Computed values

DFT (r2SCAN) predicts that TiTaFe4 (P-3m1) (remark: metallic, and in good metals electrons carry most of the heat) has a bulk over shear modulus of 1.78, a longitudinal sound speed of 5.55 km/s, a transverse sound speed of 3.14 km/s, a mean sound speed of 3.49 km/s, a Debye temperature of 438 K and a minimum lattice thermal conductivity of 1.2 W/(m K). r2SCAN+U+rVV10 gives AuTiF₆ (#2) a Neel temperature of 16 K, a mean field temperature of 25 K, a Curie Weiss temperature of -23 K, a magnon bandwidth of 13 meV, a fastest magnon speed of 11 km/s and a slowest magnon speed of 1.6 km/s. DFT (r2SCAN) gives La2Ni3AgSn4 (P-4m2) a states at the Fermi level of 0.50 per eV per atom. DFT (r2SCAN) gives Nb₂Co₅GaB₂ (#127) a resistivity times mean free path along worst axis of 26.2 ×10⁻¹⁶ Ω m² and a spin polarisation of current of 65 %. DFT (r2SCAN) predicts that Cu₃CoS₄ (#121) has an energy of formation of -0.34 eV/atom. DFT (r2SCAN) gives Sc₆P₂N (#14) a states at the Fermi level per eV per atom of its element (Sc 3d) of 0.88, a states at the Fermi level per eV per atom of its element (P 3p) of 0.056 and a states at the Fermi level per eV per atom of its element (N 2p) of 0.072. DFT (r2SCAN) predicts that CrMn₅Fe₂ (#139) has a shear modulus of 71.0 GPa, a Young's modulus of 175 GPa, a Poisson ratio of 0.23, a density of 6.88 g/cm³, a hydrostatic bulk modulus of 108 GPa and a universal anisotropy index of 1.2. DFT (r2SCAN) predicts that Tm₂CrS₄ (#29) has an electrons per atom (filled shells, Tm 5d) of 1.8, an electrons per atom (filled shells, Cr 3d) of 4.7, a band centre from the valence band top (filled shells, Cr 3d) of -2.13 eV, an electrons per atom (filled shells, S 3p) of 4.8 and a band centre from the valence band top (filled shells, S 3p) of -3.93 eV. DFT (r2SCAN) gives TaNi₂Cu (#139) a wavelength (dip in reflectance) of 450 nm and a reflectance (dip in reflectance) of 50 %. DFT (r2SCAN) predicts that KYP₂S₆ (#2) has a hole mass (at 11° from [11−1]) of 1.1 m_e, a hole mass (at 13° from [111]) of 1.7 m_e and a hole mass (at 15° from [1−10]) of 5.7 m_e. DFT (r2SCAN) predicts that MnAu₅ (#65) has an energy of formation of -0.15 eV/atom. r2SCAN+U+rVV10 predicts that Ag₃CrCl₇ (#8) has a magnetisation of 0.12 T and a spin polarisation at Fermi level of 11 %. DFT (r2SCAN) gives MgZrZnSn (#47) a nearest neighbours (Mg–Zn) of 2.99 Å and a nearest neighbours (Zr–Sn) of 2.99 Å. DFT (r2SCAN) predicts that Ga₆AlSn (#123) has a states at Fermi level with spin-orbit coupling of 0.37 per eV per atom. r2SCAN+U predicts that AlCrSbO₆ (#102) has a distance to the next valence band of its spin of 0.07 eV. DFT (r2SCAN) gives Ti₂NbGe (#123) a quadrupole coupling size (Nb) of 48.8 MHz, a highest NQR line (Nb) of 8.14 MHz, a field gradient Vzz (Ge) of 2.07 ×10²¹ V/m², a field gradient's asymmetry (Ge) of 0.00, a quadrupole coupling size (Ge) of 9.79 MHz and a highest NQR line (Ge) of 1.63 MHz. DFT (r2SCAN) gives Sc₃Ru₃GeP₂ (#189) a field gradient Vzz (P) of -3.22 ×10²¹ V/m² and a field gradient's asymmetry (P) of 0.00. DFT (r2SCAN) gives PdPt₅Cu₆ (#10) a mean Bader basin volume (Pd) of 14.9 Å³, a mean Bader basin volume (Pt) of 17.0 Å³ and a mean Bader basin volume (Cu) of 10.2 Å³. r2SCAN+rVV10 gives RbKCd2Br6 (C2/c) an energy of formation of -1.37 eV/atom. DFT (r2SCAN) predicts that FrIF₂ (#166) has a hole mass (in the ab plane) of 3.7 m_e and a hole mass (along c) of 26 m_e. DFT (r2SCAN) gives YIr₂Ga₃ (#63) a calculated band gap of 0.00 eV. DFT (r2SCAN) gives Chevrel phase LiMo₆S₈ an elastic constant (C15) of 0.2 GPa. Experimentally, C6H3Cl3O (P21/c) has a volume of 13.76 Å³/atom (150 K, diffraction). r2SCAN+rVV10 gives C₆H₃Cl₃O (#14) a volume of 13.2 Å³/atom. DFT (r2SCAN) predicts that La₆ZnGa (#139) has a resistivity times mean free path along worst axis of 74.9 ×10⁻¹⁶ Ω m². r2SCAN+U+rVV10 gives AgCrI₄ (#12) a volume of 32.4 Å³/atom. DFT (r2SCAN) gives FeNiPt6 (P4/mmm) a net moment of 0.77 μB/atom. r2SCAN+rVV10 predicts that Ba2RuAuN (P4/mmm) has a permittivity at 633 nm (ε1) of -3.0 and a permittivity at 633 nm (ε2) of 10. r2SCAN+rVV10 gives Ca4GeSe5 (I4) a distance to the next valence band of 0.97 eV. r2SCAN+U gives Cu₂NiF₆ (#15) a quadrupole coupling size (Ni) of 4.48 MHz and a highest NQR line (Ni) of 2.31 MHz. hybrid DFT (HSE06) gives Tl₂AgGaF₆ (#225) a calculated band gap of 4.57 eV. DFT (r2SCAN) predicts that CuAs2O6 (C2/m) has an electron mass (along b) of 2.1 m_e, an electron mass (at 31° from the normal to the ab plane) of 3.9 m_e and an electron mass (at 31° from a) of 15 m_e. r2SCAN+rVV10 predicts that CaCd₂Sb₂ (#164) has an electron density of states mass of 0.37 m_e, an effective density of conduction states at 300 K of 5.6e+18 per cm³, a distance to the next conduction band of 0.60 eV, a hole mass of 0.29 m_e, a hole density of states mass of 0.56 m_e and an effective density of valence states at 300 K of 1.1e+19 per cm³.